Computed values

ordered WSe1.5Te0.5, two-dimensional (2D) nanosheet
functional: DFT-r2SCAN
calculated band gap Eg: 1.52 eV

orthorhombic PbSi3C4 [Amm2, #38], ordered variant in Imm2
functional: PBE+D3(BJ)
calculated band gap Eg: 0.58 eV

rock salt AgBr, ε_biax = -0.5% in the (111) plane
functional: GW (G₀W₀@LDA)
calculated band gap Eg: 1.85 eV
observed: unstrained AgBr (Fm-3m): band gap = 2.68 eV (4.2 K, analysis of the indirect optical absorption edge)

monoclinic LuGaO3 [C2/m, #12]
functional: DFT-PBE
calculated band gap Eg: 2.88 eV

cubic HfSiO4 [F-43m, #216]
functional: GW (G₀W₀@LDA)
calculated band gap Eg: 7.36 eV
observed: HfSiO4 (amorphous): band gap = 6.0 eV

Ge5C7 [P3m1], at 4 GPa
functional: PW91
calculated band gap Eg: 0.00 eV

rhombohedral Hf3Si3N8 [R3, #146]
functional: DFT-HSE06
calculated band gap Eg: 3.99 eV

wurtzite GaP [P63mc]
functional: GW (G₀W₀@PBEsol)
calculated band gap Eg: 2.09 eV
observed: GaP (P63mc): band gap = 2.19 eV (nanostructure, film, 10 K, photoluminescence excitation)

cubic PbHfO3
functional: DFT-PBE
calculated band gap Eg: 2.41 eV
observed: PbHfO3 (perovskite, Pbam): band gap = 3.4 eV (optical measurement)

trigonal CdZnSSe [P3m1, #156]
functional: DFT-PBE
calculated band gap Eg: 1.08 eV
observed: Cd0.5Zn0.5S0.5Se0.5 (wurtzite, P63mc): band gap = 2.45 eV (film, 300 K, optical transmission)

CuPt-ordered In0.5Ga0.5Sb [R3m, #160], ε_biax = -1.5% in the (0001) plane
functional: DFT-HSE06
calculated band gap Eg: 0.00 eV
observed: unstrained In0.5Ga0.5Sb (alloy, F-43m): band gap = 0.34 eV

CdSn3O4, two-dimensional (2D) nanosheet, -2% in-plane uniaxial strain perpendicular to the shortest lattice vector
functional: HSE06@PBE
calculated band gap Eg: 2.50 eV

hexagonal LiS [P-62m, #189]
functional: SCAN
calculated band gap Eg: 0.45 eV

orthorhombic VO2 [Pnma, #62]
functional: HSEsol
calculated band gap Eg: 1.50 eV
observed: VO2 (phase not stated): band gap = 0.6 eV (insulating phase)

trigonal GaAlAsSb [P3m1, #156], [0001] axis strained uniaxially by +0.8%
functional: GW (G₀W₀@PBE)
calculated band gap Eg: 0.76 eV

Sr2TiSnO6 [P4/mmm]
functional: DFT-r2SCAN
calculated band gap Eg: 3.09 eV

Hf3ZrO8 [P-4m2], -1.2% biaxial strain in the (001) plane
functional: PBE0@PBE
calculated band gap Eg: 7.19 eV

rhombohedral ordered K0.5Na0.5I [R-3m, #166], ε_biax = -3% in the (0001) plane
functional: GW (G₀W₀@PBE)
calculated band gap Eg: 5.89 eV

orthorhombic ordered Sn0.5Ge0.5O2 [Cmmm, #65], [010] axis strained uniaxially by -1.2%
functional: HSE06@PBE
calculated band gap Eg: 2.87 eV

orthorhombic perovskite BaPbO3, under uniaxial strain of +1% in the [100] direction, other dimensions fixed
functional: HSE06@PBE
remark: doubtful: the k-points may have missed a band edge, or a crossing of bands
calculated band gap Eg: 0.45 eV

α-quartz SiO2 [P3221], at 1.5 GPa
functional: GW (G₀W₀@PBE)
calculated band gap Eg: 9.14 eV
observed: SiO2 (quartz, P3121) at ambient pressure: band gap = 9.0 eV (approximate)

Pb2CGe [P3m1]
functional: LDA+SOC
calculated band gap Eg: 0.00 eV

CdMnTi2O6 [R3], -0.75% biaxial strain in the (0001) plane
functional: DFT (LDA)
calculated band gap Eg: 1.33 eV

orthorhombic GeHf2O6 [C222, #21]
functional: GW (G₀W₀@PBEsol)
calculated band gap Eg: 6.45 eV

α-ZrNBr
functional: PBE+D3(BJ)
calculated band gap Eg: 1.81 eV

Ge3SiO8 [P2/m], +0.8% biaxial strain in the (010) plane
functional: HSE06@PBE
calculated band gap Eg: 3.89 eV

NaNbO3 [Pm-3m]
functional: PW91
calculated band gap Eg: 1.65 eV
observed: optical gap = 3.29 eV (cubic, powder, polymerised gel synthesis, UV-visible absorption)

cubic Ba2ZrTiO6 [Fm-3m, #225], [110] axis strained uniaxially by +1%
functional: DFT-PBEsol
calculated band gap Eg: 2.34 eV
observed: unstrained Ba2ZrTiO6 (alloy, Pm-3m): band gap = 3.3 eV (diffuse reflectance)

WC-type NbN [P-6m2, #187], ε_biax = -3.6% in the (10-10) plane
functional: revTPSS
calculated band gap Eg: 0.00 eV
observed: unstrained NbN (δ, cubic, Fm-3m): band gap = 0 eV (a metal, no gap)

Sb4SeTe5 [Cm]
functional: HSE06@PBE
remark: doubtful: the step to a band edge, which was taken from another method's bands, may not hold here
calculated band gap Eg: 0.37 eV

trigonal Mo2S2SeTe [P3m1, #156]
functional: PBE+D3(BJ)
calculated band gap Eg: 0.00 eV

trigonal SnMoSe4 [P3m1, #156]
functional: MS2
calculated band gap Eg: 0.00 eV